Calculated properties

FeSi-type RuSi [#198], +3% uniaxial strain along [001], other dimensions held; HISS; calculated minimum vertical band gap: 1.113 eV; strain energy: 13.44 meV atom⁻¹; axial stress under uniaxial loading (tensile positive): 10.62 GPa [observed: unstrained RuSi (P213): band gap = 0.26 eV (electrical transport)]
GaBrI2 [#2], at 4 GPa; r²SCANh; calculated energy gap: 2.43 eV